Simulation summary

Experiment gives unstrained Ta2O5 (Pmmm) a volume of 12.73 Å³/atom (diffraction). At the PET-OMAD-S (machine-learned potential) level, Ta2O5 (Cmmm) (-1.5% biaxial strain in the (001) plane) shows a V/N of 13 Å^3/atom.

At the PBE level, orthorhombic WMo₂ (No. 69) shows a bulk modulus of 274 GPa.

As measured, Pt (Fm-3m) has a volume of 15.09 Å³/atom (diffraction). At the GFN1-xTB (tight binding) level, Pt (Fm-3m) shows a V/N of 17 Å^3/atom.

According to PBE, ScCu2InO4 (P-3m1) (+2% biaxial strain in the (0001) plane) has a V/N of 14 Å^3/atom.

At the GW (G0W0@PBEsol) level, tetragonal KLaTi₂O₆ (No. 123) (+2.4% biaxial strain in the (001) plane) shows a theoretical smallest direct gap of 3.489 eV.

Experiment gives ZrO2 (P21/c) a volume of 11.74 Å³/atom (diffraction). According to PBEsol, anatase-type ZrO2 (I41/amd) has a V/N of 14 Å^3/atom.

According to SevenNet-l3i5 (machine-learned potential), Co2HfGa2 (I4/mmm) (-1% uniaxial strain along [001]) has an energy relative to the unstrained structure of 0.220 meV per atom and an axial stress under uniaxial loading (tensile positive) of -0.472 GPa.

At the r2SCAN level, ScCu (Pm-3m) (on the lattice of ScAg) shows an elastic tensor component C44 of 31.11 GPa, a Hill-averaged Poisson ratio of 0.239, a polycrystalline longitudinal elastic wave velocity v_l of 4.301 km s⁻¹, a transverse acoustic velocity v_T in polycrystalline form of 2.519 km s⁻¹ and a Debye temperature from elastic constants of 306.9 K.

At the LDA level, a freestanding sheet of AlCoP₂S₆ shows a largest local magnetic moment (spin contribution) of 1.642 μ_B.

At the r2SCAN level, tetragonal BaCaTi₂O₆ (No. 123) shows an electron effective mass of 0.62 m₀.

Experimentally, MnS2 (pyrite, Pa-3) has a density of 3.4816 g/cm³ (301 K, X-ray diffraction). At the PBEsol level, cubic manganese disulfide (MnS₂) (No. 205) (spins ferromagnetic) shows a cell parameter a of 5.435 Å, a density of 4.925 g/cm3 and an avg. NN distance r_NN of 2.259 Å.

As measured, unstrained InSbSe3 (α, orthorhombic) has a band gap of 1.1 eV. According to LDA, rhombohedral InSbSe₃ (No. 160) (+1.5% biaxial strain in the (0001) plane) has a theoretical bandgap energy of 0.3 eV.